Simulation summary

| Compound | Space group | System | Functional | Remark | Result | experiment |
|---|---|---|---|---|---|---|
| triclinic F2 I1 Nb1 O4 | P1 | - | optB88-vdW | doubtful | directionally averaged hole effective mass (harmonic mean) 2.065 mₑ | - |
| rhombohedral Cl1 O3 Rb1 | R3m | - | GLLB-SC | - | calculated Eg (direct) 7.985 eV | - |
| monoclinic Ge2 P3 Sb1 Zn2 | C2 | fixed Zn2Ge2P3As cell | r²SCAN | doubtful | mean clamped-ion dielectric constant 12.05; long-wavelength refractive index n∞ averaged over polarisation directions 3.471 | - |
| monoclinic Ag2 Ge1 Hg1 S2 Te2 | C2 | - | optPBE-vdW | - | formation energy from the elements -0.2 eV/atom | - |
| tetragonal Sb1 V1 Zr1 | I4/mmm | - | PBEsol | - | cell volume per atom 19 A^3/atom | - |
| rhombohedral Cu1 Si1 Sr2 | R3m | fixed Sr2CuGa cell | r²SCAN | doubtful: two programs disagree under PBEsol | magnetic moment 0.1 μB per atom | - |
| trigonal Re1 S1 Se3 Ti1 | P3m1 | - | r2SCAN+D3(BJ) | without LO-TO splitting | highest Γ-point phonon frequency 390 cm-1 | - |
| trigonal Cl1 Cs3 F2 | P-3m1 | - | SevenNet-0+D3(BJ) (machine-learned potential) | - | cell volume per atom 32 A^3/atom | - |
| brownmillerite-type Sr2In2O5 | - | under biaxial strain of +2.4% in the (100) plane, other dimensions fixed | r²SCAN | - | average nearest-neighbour interatomic distance 2.193 Å; shortest bond length from In to its first coordination sphere 2.043 Å; maximum distance from In to its first-shell neighbors 2.270 Å | - |
| tetragonal B1 La1 Ni1 Rh2 | P4/mmm | - | PBEsol | - | elastic stiffness c33 281.7 GPa; elastic stiffness c44 41.38 GPa; intraband plasma frequency ωp (isotropic average) 2.842 eV; in-plane Drude plasma frequency 3.107 eV; Drude plasma energy ħω_p along the c axis 2.218 eV; direction-averaged ρλ 38.83 10⁻¹⁶ Ω m² | - |
| trigonal Ca1 Ga2 Li2 Sc1 | P-3m1 | under biaxial strain of +4.5% in the (0001) plane | PBEsol | - | mean density of states in a window of roughly ±0.2 eV centred on EF 0.676 states/eV per atom; E_strained − E_unstrained 26.27 meV/atom; average in-plane stress (σxx + σyy)/2 (tensile > 0) 4.276 GPa | - |
| NbTa2W3 | Amm2 | - | r²SCAN | - | theoretical density 16.58 g/cc; average nearest-neighbour interatomic distance 2.753 Å; length of lattice vector a 3.207 Å; lattice constant b 4.592 Å; c-axis lattice parameter 13.68 Å; mean distance between the niobium site and the 14 closest atoms 2.994 Å | - |
| trigonal As5 Ga5 In1 P1 | P3m1 | - | r²SCAN | without LO-TO splitting | highest Γ-point phonon frequency 362 cm-1 | - |
| monoclinic Mg3 S2 Se1 Te1 Zn1 | Pm | - | vdW-DF3-opt1 | - | cell volume per atom 25 A^3/atom | - |
| orthorhombic As1 Ca2 Mg1 P1 | Cmc21 | - | MACE-MPA-0 (machine-learned potential) | - | formation energy from the elements -1.1 eV/atom | - |
| cubic Cd2 O7 Ta2 | Fd-3m | - | DD-r2SCANH | - | calculated Eg (direct) 4.656 eV | - |
| tetragonal Ga1 Ge2 Ni1 Sr1 | I4mm | - | MACE-MPA-0 (machine-learned potential) | - | wavenumber of the lowest-lying optical phonon at the Brillouin zone centre (negative if imaginary) 89.42 cm-1 | - |
| rhombohedral S1 Te1 W1 | R3m | - | SevenNet-0+D3(BJ) (machine-learned potential) | - | wavenumber of the lowest-lying optical phonon at the Brillouin zone centre (negative if imaginary) 24.70 cm-1 | - |
| trigonal P2 Sr1 Zn2 | P-3m1 | 6 GPa | r²SCAN | - | electron effective mass 0.34 mₑ | - |
| monoclinic C1 P2 Rb2 | C2/m | - | r²SCAN | - | electron effective mass 1.21 mₑ | - |
| monoclinic C1 Ge4 Si3 | Pm | - | r²SCAN | - | shortest bond length from Si to its first coordination sphere 1.986 Å; maximum distance from Si to its first-shell neighbors 2.456 Å | - |
| Co2Zn2Ge | P-3m1 | - | HISS | - | wavenumber of the lowest-lying optical phonon at the Brillouin zone centre (negative if imaginary) -90.20 cm-1 | - |
| galena (PbS) | Fm-3m | +0.5% uniaxial strain along [110] | PBEsol | without LO-TO splitting | highest Γ-point phonon frequency 69 cm-1 | unstrained PbS (Fm-3m): highest zone-centre phonon 65.04 cm⁻¹ (300 K, zone-centre TO phonon) |
| hexagonal C2 Cu1 Sb1 Ti4 | P-6m2 | - | LAK | doubtful: it includes the strain energy of another functional's geometry | formation energy from the elements -0.5 eV/atom | - |
| Cs2CaCl4 | I4/mmm | - | r²SCAN | - | cell volume per atom 36 A^3/atom | - |
| In4NSbAs2 | Pmm2 | - | r²SCAN | - | theoretical density 5.954 g/cc; average nearest-neighbour interatomic distance 2.437 Å; length of lattice vector a 4.172 Å; lattice constant b 8.524 Å; c-axis lattice parameter 5.842 Å; mean Sb–neighbor distance (4 nearest neighbors) 2.806 Å | - |
| rhombohedral Ag3 Au1 Pd4 | R-3m | - | EAM (force field) | - | Voigt–Reuss–Hill shear modulus 39.98 GPa; E_Hill 110.5 GPa; elastic stiffness c11 224.6 GPa; elastic stiffness c12 129.9 GPa; elastic stiffness c13 117.8 GPa; elastic stiffness c33 231.4 GPa | - |
| tetragonal Ag1 Cu8 | I4/mmm | - | HSEsol | doubtful: the k-mesh, or the interpolation on it, may be too coarse | mean density of states in a window of roughly ±0.2 eV centred on EF 0.223 states/eV per atom | - |
| NaCl-type SrO | - | under biaxial strain of +1.6% in the (001) plane, other dimensions fixed | r²SCAN | without LO-TO splitting | highest Γ-point phonon frequency 219 cm-1 | unstrained SrO (Fm-3m): highest zone-centre phonon 227 cm⁻¹ (infrared dielectric response) |
| orthorhombic B1 Co1 | Pnma | under biaxial strain of -3% in the (010) plane | r²SCAN | - | wavenumber of the lowest-lying optical phonon at the Brillouin zone centre (negative if imaginary) 206.4 cm-1 | - |
| hexagonal Co5 In1 | P-62m | - | SevenNet-0 (machine-learned potential) | - | formation energy from the elements 0.1 eV/atom | - |
| tetragonal In1 Mo1 O4 | I41md | - | HSE06 | - | magnetic moment 0.2 μB per atom | - |